r²SCAN predicts that ZrSiC2(10-10) (P63mc) (thickness t = 11.4 Å) (remark: doubtful: the gap is so narrow that the bands may be crossed or inverted) has a theoretical bandgap energy of 0.1 eV.
HSE predicts that InAl3O6 (indium aluminum oxide) (R3) has a theoretical maximum gap around the Fermi energy of 5.230 eV and a theoretical HOMO-LUMO energy gap ΔEHL of 5.230 eV.
GGA-PBEsol gives the (11-20) surface of InGaP2 (R-3m) (7.5 Å film) a theoretical bandgap energy of 0.0 eV. Experimentally, bulk Ga0.5In0.5P (alloy, F-43m) has a band gap of 1.9 eV (298 K, direct, random alloy (disordered Ga/In)).
LDA gives an ultrathin sheet of Ga2TeSe (P63mc) (number of layers: 2) (remark: doubtful) an electron affinity (EA) of 4.9 eV.
GGA-PBEsol predicts that Ag2NiSn intermetallic (P4/nmm) has an E_f of -0.1 eV/atom.
GGA-PBE gives the (11-20) surface of CaZn2Sb2 (P-3m1) (8.8 Å film) a theoretical smallest direct gap of 0.804 eV. Measurements on bulk CaZn2Sb2 (P-3m1) find a band gap of 0.26 eV (polycrystal, thermal gap from the Seebeck maximum).
GGA-PBE predicts that PdNiGe (palladium nickel germanide) (Amm2) has an electronic DOS in a window of about ±0.2 eV centered on the Fermi energy of 0.280 states/eV per atom, a modulus of rigidity (Hill average) of 41.89 GPa, an E_VRH of 115.5 GPa, an isotropic Poisson ratio (VRH) of 0.379, a longitudinal sound velocity vl (polycrystalline) of 4.763 km s⁻¹ and an aggregate shear-wave velocity VS of 2.105 km s⁻¹.
r²SCAN gives L10 FeNi(110) (thickness t = 3.5 Å) a theoretical bandgap energy of 0.0 eV.
GGA-PBEsol predicts that CdMgZn2O4 (cadmium magnesium zinc oxide) (Pm) (remark: doubtful) has a relative permittivity εr (electronic contribution, averaged over directions) of 5.275 and a n∞ (orientational average) of 2.297.
TPSS predicts that Ni-site Cu (site 1 of 3) in Fe3PdPt3Ni5 intermetallic (Pmmm) (20% Cu substitution) has an electronic DOS in a window of about ±0.4 eV centered on the Fermi energy of 0.871 states/eV per atom, a spin polarization P close to the Fermi level of -51.18 %, a net spin magnetization integrated over the cell of 13.04 μB and a largest atomic spin magnetic moment of 3.084 μB.
r²SCAN gives Cl-site S in InCl (indium monochloride) (Cmcm) (on 1 of 12 sublattice sites) a unit-cell parameter a of 4.363 Å, a lattice parameter b of 12.02 Å, a unit-cell edge length c of 4.248 Å, a ⟨d⟩ from the doped site to its 5 NNs of 2.820 Å and a change in average atomic volume of -5.278 %.
rev-vdW-DF2 gives the neutral S vacancy (site 1 of 3) in Ta2PdS6 (tantalum palladium sulfide) (C2/m) (27-atom supercell) a mean radial displacement of the defect's first coordination shell (positive outward) of 0.140 Å and a maximum change in position of a host atom of 0.275 Å.
r²SCAN gives CoNiGeSi(010) (Pmc21) (thickness t = 17.3 Å) a work function of 4.4 eV.
GGA-PBE predicts that a (010)-oriented surface of HfTiSi2 (hafnium titanium silicide) (P21/m) (thickness t = 3.7 Å) has a work function of 4.2 eV.
optB86b-vdW gives an ultrathin sheet of Al4Te2SeS (remark: doubtful) an ionization potential of 5.3 eV.
GGA-PBE gives a (100)-oriented surface of LiCuIn4 intermetallic (I422) (thickness t = 6.7 Å) a surface energy per unit area of 0.5 J m⁻².